{"formula": "BiC2Nb", "sg": "R3m, rhombohedral", "xc": "HSE06@PBE", "calculated band gap [eV]": 0.88}
{"formula": "InN4Sc2Y", "sg": "I4/mmm, tetragonal", "case": "(100) surface, 4.6 Å thick film", "xc": "DFT (LDA)", "calculated band gap [eV]": 1.17}
{"formula": "C4Si", "sg": "R-3m, rhombohedral", "case": "(10-11) surface, 9.5 Å thick film", "xc": "DFT (PBEsol)", "calculated band gap [eV]": 0.00}
{"formula": "rhombohedral LiNbO3", "sg": "R3c, rhombohedral", "xc": "HSE06@PBE", "calculated band gap [eV]": 5.46, "observed": "band gap = 4.0 eV (trigonal)"}
{"formula": "MgTe", "case": "thin film exposing the (110) face, ca. 12 Å thick, outermost tellurium exchanged for sulfur", "xc": "HSE06@PBE", "calculated band gap [eV]": 1.27}
{"formula": "Ge2HfPt", "sg": "Pmn21, orthorhombic", "xc": "DFT (PBEsol)", "calculated band gap [eV]": 0.00}
{"formula": "L10 NiPd", "case": "(110) surface, 5.6 Å thick film", "xc": "DFT (PBEsol)", "calculated band gap [eV]": 0.00}
{"formula": "As2In5P3", "sg": "I-4m2, tetragonal", "case": "(100) surface, 8.6 Å thick film", "xc": "DFT (PBE)", "calculated band gap [eV]": 0.95, "observed": "As2In5P3 (alloy, F-43m): band gap = 0.93 eV (film, 4 K, photoluminescence)"}
{"formula": "Mg3P2", "sg": "P-3m1, trigonal", "case": "(11-20) surface, 8.3 Å thick film", "xc": "HSEsol", "calculated band gap [eV]": 1.57, "observed": "bulk Mg3P2 (Ia-3): band gap = 1.6 eV (approximate value)"}
{"formula": "L12 Co3Ta", "sg": "Pm-3m, cubic", "case": "(111) surface, 10.5 Å thick film", "xc": "DFT (PBEsol)", "calculated band gap [eV]": 0.00}
{"formula": "antifluorite Na2Se", "case": "(110) surface, 9.7 Å thick film", "xc": "DFT (r2SCAN)", "calculated band gap [eV]": 2.60}
{"formula": "GeSi4Sn", "sg": "Imm2, orthorhombic", "case": "(010) surface, d_slab = 6.0 Å, hydrogen termination", "xc": "DFT (PBEsol)", "calculated band gap [eV]": 1.01}
{"formula": "GeO8Si3", "sg": "Pmmm, orthorhombic", "xc": "DFT (PBE)", "calculated band gap [eV]": 3.57}
{"formula": "AlGa2P3", "sg": "P3m1, trigonal", "case": "(11-20) surface, 5.8 Å thick film", "xc": "GLLB-SC", "calculated band gap [eV]": 1.18}
{"formula": "Si3Sn", "sg": "P3m1, trigonal", "case": "(11-20) surface, d_slab = 6.1 Å, hydrogen termination", "xc": "DFT (LDA)", "calculated band gap [eV]": 1.93}
{"formula": "Al2CoCu", "case": "thin film exposing the (110) face, ca. 10 Å thick, outermost aluminum exchanged for tin", "xc": "DFT (PBE)", "calculated band gap [eV]": 0.00}